Simulation summary

HISS run on ScHf2Ir3 [P4/mmm] finished: volume = 17.0 Å³/atom
DFT (LDA) run on AlN [F-43m] finished: volume = 10.3 Å³/atom; vs measured: AlN (P63mc): volume = 10.43 Å³/atom (diffraction)
GFN1-xTB (tight binding) run on 3R-MoSSe [R3m], pressurized to 2 GPa (remark: doubtful: it relaxed to a cell whose proportions differ from the given one's by over 8%) finished: volume = 18.1 Å³/atom
DFT (LDA) run on PbClI [P3m1] finished: volume = 33.5 Å³/atom
SG4 run on MgCd2HgTe4 [P-42m], at 3 GPa finished: volume = 31.9 Å³/atom
DFT-PBEsol run on ordered In0.75Al0.25P [Pm] finished: volume = 24.0 Å³/atom
DFT-PBEsol run on RuAl2 [I4/mmm], ε_[001] = +1.5%, uniaxial finished: volume = 13.8 Å³/atom
DFT (LDA) run on AuCu4In [F-43m] finished: volume = 13.3 Å³/atom